| compound | space group | lab value | functional | result |
|---|---|---|---|---|
| Cu2ZnGeSe4 | I-4 | - | rVV10 | ΔH_f -0.33 eV/atom |
| Rb3Ti3O(PO4)3(P2O7) | Pca21 | band gap 3.54 eV (orthorhombic, UV-Vis diffuse reflectance) | PBE | computed smallest valence-to-conduction band separation at the same k-point 2.66 eV |
| alpha-cadmium sulphate | - | a = 6.558, b = 4.698, c = 4.719 Å (diffraction, on the paper's own axes) | r²SCANh | a-axis lattice constant 6.558 Å; b-axis lattice constant 4.707 Å; cell length c 4.735 Å |
| cobalt triphosphide | Im-3 | - | r²SCANh | isotropic modulus of rigidity 136 GPa; isotropic modulus of elasticity E 319 GPa; isotropic Poisson ratio ν 0.169; elastic constant C11 354 GPa; elastic constant C12 63.8 GPa; elastic constant C13 63.8 GPa |
| alpha-lanthanum sesquisulfide | - | Debye temperature 317 K (α) | AM05 | sound velocity, longitudinal 4.88 km s⁻¹; transverse sound velocity 2.65 km s⁻¹; Debye temperature 303 K |
| Cd4P2I3 | Pbca | a = 12.654, b = 12.89, c = 12.725 Å (diffraction, on the paper's own axes) | vdW-DF3-opt2 | a-axis lattice constant 12.611 Å; b-axis lattice constant 12.956 Å; cell length c 12.708 Å |
| D022 niobium trialuminide | - | a = 3.845, c = 8.601 Å (D0_22) | PBEsol | a-axis lattice constant 3.823 Å; cell length c 8.569 Å |
| YVO4 | I41/amd | - | HSE06+D3 | high-frequency relative permittivity 3.77 |